rSCAN run on B20 RuSi finished: theoretical bandgap energy = 0.29 eV; vs expt.: band gap 0.31 eV (activated resistivity)
PBEsol run on triclinic Cd6S6SeTe3Zn4 (P1, #1) finished: theoretical bandgap energy = 0.74 eV
r2SCAN+rVV10 run on monoclinic PtS2Se2Sn (P2/m, #10), 2D sheet, 2 layers finished: theoretical bandgap energy = 1.32 eV
HSE06 run on monoclinic CoIn2Na3O6 (C2/m, #12), (010) surface plane, 14.1 Å film finished: theoretical bandgap energy = 2.89 eV